Calculated properties

Crystal & Symmetry & System & observed & Functional & Volume per atom [Å³/atom] \\
\hline
SbNbO4 & Cmmm & - & SbNbO4 (Pna21): volume 13.47 Å³/atom (diffraction) & DFT (PBEsol) & 13 \\
CoNi₄Si₁₀ & R3̄m, #166 & 9 GPa & - & DFT (PBE) & 13 \\
Ho₃Fe₆Zn₂ & Im3̄m, #229 & - & - & DFT (PBE) & 16 \\
HfZr5N6 & P-6m2 & +1.2% biaxial strain in the (11-20) plane & - & DFT (PBE) & 12 \\
SrFe₂F₈ & I422, #97 & - & - & PBE+U & 15 \\
BaCaTi2O6 & P4/mmm & +1.5% biaxial strain in the (001) plane & - & CHGNet 0.3.0+D3(BJ) (machine-learned potential) & 12 \\
antifluorite Ag₂Te & - & - & Ag2Te (P21/c): volume 22.58 Å³/atom (295 K, diffraction) & DFT (PBE) & 25 \\
WSiC₂ & P6₃mc, #186 & 5 GPa & - & PET-OMat-S (machine-learned potential) & 11 \\
LaYCuO₄ & Aem2, #39 & (010) biaxial strain, ε = +1.2% & - & MACE-MPA-0 (machine-learned potential) & 14 \\
A15 V₃Ga & - & spin-unpolarized & - & DFT (PBEsol) & 13 \\
EuSrS₂ & P4/mmm, #123 & - & - & SevenNet-0 (machine-learned potential) & 27 \\
CoNi₃Si₈ & Pmmm, #47 & - & - & DFT (PBE) & 13 \\
In₂ZnSnO₄ & P3̄m1, #164 & - & - & DFT (PBE) & 17 \\
Cd₄SSeTe₂ & P3m1, #156 & 10% unlike-species pairs, P3m1 ordering & - & DFT (PBE) & 32 \\
Ba2ZrTiO6 & P4/mmm & - & - & DFT (r2SCAN) & 14 \\
bromellite (BeO) & - & (101̄0) biaxial strain, ε = +2.4% & unstrained BeO (P63mc): volume 6.90 Å³/atom (diffraction) & revPBE+D3(BJ) & 7 \\
InI & Cmcm, #63 & - & volume 37.35 Å³/atom (diffraction) & DFT (PBEsol) & 35 \\
Li₃Ag₃Sn₂ & Pmm2, #25 & (001) biaxial strain, ε = +1% & - & DFT (PBE) & 19 \\
rock-salt PbSe & Fm-3m & - & volume 28.45 Å³/atom (120 K, diffraction) & r2SCAN+SOC & 29 \\
perovskite BaSnO₃ & - & (110) biaxial strain, ε = -1.2% & unstrained BaSnO3 (Pm-3m): volume 13.87 Å³/atom (diffraction) & DFT (PBEsol) & 14 \\
Hf2ZrTi2N5 & I4/mmm & -1.5% biaxial strain in the (001) plane & - & DFT (PBEsol) & 10 \\
Ge & Fm-3m & at 1.5 GPa & Ge (Fd-3m) at ambient pressure: volume 22.63 Å³/atom (diffraction) & DFT (PBE) & 20 \\
MgZn2O3 & Pmm2 & - & - & DFT (r2SCAN) & 12 \\
NiPdGe₂ & Pmn2₁, #31 & (001) biaxial strain, ε = -4.5% & - & SevenNet-l3i5 (machine-learned potential) & 15 \\
CdZnS₂ & P6₃mc, #186 & - & - & DFT (PBE) & 23 \\
In₂AlN₃ & C2/c, #15 & - & - & DFT (PBEsol) & 11 \\
Ti₂NbVO₈ & Pmmm, #47 & (001) biaxial strain, ε = -1.5% & - & PET-OMat-S (machine-learned potential) & 11 \\
quartz (SiO₂) & P3₂21, #154 & - & volume 12.56 Å³/atom (diffraction) & revPBE & 14 \\
BaAgAs & P63/mmc & +1.5% uniaxial strain along [0001] & unstrained BaAgAs (P63/mmc): volume 27.32 Å³/atom (diffraction) & TPSS & 28 \\
MnO & C2/m, #12 & - & MnO (Fm-3m): volume 10.97 Å³/atom (diffraction) & DFT (PBE) & 11 \\
LaHg₂ & P6/mmm, #191 & (0001) biaxial strain, ε = -3% & unstrained LaHg2 (P6/mmm): volume 25.83 Å³/atom (diffraction) & DFT (LDA) & 24 \\
MnFeNi₂ & Imm2, #44 & - & - & MACE-MPA-0 (machine-learned potential) & 12 \\